LaPtGe2 [#63]; r²SCAN; average volume per atom: 21 A^3/atom
LaNiCu4 [#187]; r²SCAN; magnetization M: 0.0 μB per atom
ZrBeB [#194]; r²SCAN; magnetization M: 0.0 μB per atom
1T-Lu2CCl2; DD-r2SCANH with spin-orbit coupling; minimum direct energy gap less the fundamental gap with the dielectric-dependent hybrid DD-r²SCANH: 0.14 eV
YCoC [#131]; r²SCAN; density: 5.79 g/cm³; electronic DOS g(EF): 0.50 per eV per atom
BiTaO4 [#13]; r²SCAN; shear modulus μ: 58 GPa; modulus of elasticity in tension: 151 GPa
TlCaF3 [Imma]; HSE; computed smallest valence-to-conduction band separation at the same k-point: 5.27 eV; computed SOC-corrected band gap: 5.07 eV
Hf2N2Se [#71]; r²SCAN; computed VBM–CBM gap: 2.4 eV
Zr2N [#141]; r²SCAN; ρ(300 K) for 8 nm × 8 nm wire from r2SCAN: 67.6 uOhm cm
chalcopyrite CuAlS2 [#122]; r²SCAN (remark: without LO-TO splitting); ω_max(Γ): 442 cm^-1 [observed: highest zone-centre phonon 446 cm⁻¹ (single crystal, 300 K, Raman scattering)]
KAuSe [#51]; r2SCAN+rVV10 (remark: without LO-TO splitting); ω_max(Γ): 243 cm^-1
KThSe4 [#65]; r2SCAN+rVV10; solar-weighted absorptance of a planar surface: 58 %; plasmonic FOM (−Re ε/Im ε) at 633 nm: 0.90; reflectance at 633 nm: 43 %